Calculated properties

| compound | symmetry | system | experiment | functional | remark | result |
|---|---|---|---|---|---|---|
| Cs2PbSnCl6 | P4/mmm | - | - | PW91 | - | mean electron effective mass 0.25 electron masses |
| GeSiC2 | P-6m2 | - | - | LDA (VWN) | - | computed band gap 0.2 eV |
| Ge3Sn2C3 | P3m1 | under uniaxial strain of +1.2% in the [0001] direction | - | rev-vdW-DF2 | - | density of states within about 0.2 eV of the Fermi level 0.318 states/eV per atom; energy relative to the unstrained cell 0.601 meV/atom; uniaxial stress, positive in tension 1.109 GPa |
| Ag5CuSn2 | Pmm2 | (100) biaxial strain, ε = -2% | - | DFT-PBEsol | - | longest distance from Sn to its first shell of neighbours 2.944 Å; strain normal to the (100) plane 2.239 % |
| rock-salt HfN | Fm-3m | - | - | DFT-PBEsol | doubtful | mean Fermi velocity 10.99 10⁵ m/s |
| HfZr3Se8 | C222 | - | - | DFT (LDA) | - | formation energy -1.2 eV per atom |
| Y5Sb3 | P63/mcm | - | - | PET-OMAD-S (machine-learned potential) | - | volume 27 Å³ per atom |
| 2H-WSe2 | - | - | volume 20.15 Å³/atom (diffraction) | PBE+D3(BJ) | - | volume 20 Å³ per atom |
| Ti2HfCN2 | P3m1 | - | - | vdW-DF2 | - | volume 11 Å³ per atom |
| HfZr3O8 | P-4m2 | - | - | DFT-PBEsol | - | mean electron effective mass 0.85 electron masses |
| HfWTi2O8 | Cm | - | - | DFT-r2SCAN | - | shortest distance from O to its first shell of neighbours 1.753 Å; longest distance from O to its first shell of neighbours 2.322 Å |
| LaIr3GeSi | P63/mmc | - | - | DFT-PBEsol | - | density of states within about 0.4 eV of the Fermi level 0.288 states/eV per atom; energy relative to the P-6m2 order 6.204 meV/atom |
| ZrHf2C2Si | P3m1 | (0001) biaxial strain, ε = -2.4% | - | DFT-PBEsol | - | volume 14 Å³ per atom |
| Mg3ZnS4 | Cmmm | - | - | PBE+D3 | - | volume 17 Å³ per atom |
| cubic SrZrO3 | - | under 6 GPa pressure | - | rSCAN | - | computed band gap 4.0 eV |
| Ga3AlO6 | R3 | +3% biaxial (0001) strain at constant perpendicular cell length | - | GFN1-xTB (tight binding) | - | energy relative to the unstrained cell 19.39 meV/atom; mean in-plane stress, positive in tension 9.351 GPa |
| InGaAl2P4 | P3m1 | (0001) biaxial strain, ε = +3% | - | PET-OMat-S (machine-learned potential) | - | energy relative to the unstrained cell 19.17 meV/atom; mean in-plane stress, positive in tension 4.381 GPa |
| TiTaRu2 | P4/mmm | (001) biaxial strain, ε = -0.5% | - | DFT-PBEsol | - | volume 15 Å³ per atom |
| CaZn2Cu3 | Cmmm | under uniaxial strain of -1.5% in the [100] direction | - | DFT-r2SCAN | - | volume 16 Å³ per atom |
| AgZn | P4/mmm | initial symmetry P4/mmm | - | DFT-PBEsol | - | density of states within about 0.2 eV of the Fermi level 0.243 states/eV per atom; mean Fermi velocity 14.35 10⁵ m/s; shear modulus (Hill average) 23.76 GPa; Young's modulus (Hill average) 66.66 GPa; elastic constant C11 126.1 GPa; elastic constant C12 106.0 GPa |
| Th2MnN3 | C2/m | - | - | DFT-PBEsol | - | formation energy -1.5 eV per atom |
| thortveitite-type In2Si2O7 | - | - | density 5112 kg/m³, or 5.112 g/cm³, a = 6.626, b = 8.604, c = 4.707 Å (single crystal, 300 K, single-crystal X-ray diffraction, on the paper's own axes) | DFT-PBEsol | - | density 4.995 g/cm³; mean distance to the nearest neighbour 1.722 Å; lattice constant a 6.632 Å; lattice constant b 8.649 Å; lattice constant c 4.725 Å; β of the conventional cell 102.7 ° |
| TaSe2 | R-3m | - | - | DFT (LDA) | - | density of states within about 0.2 eV of the Fermi level 0.531 states/eV per atom; mean Fermi velocity 5.293 10⁵ m/s |
| Ag2CoSn | Pm | - | - | DFT-PBEsol | - | volume 16 Å³ per atom |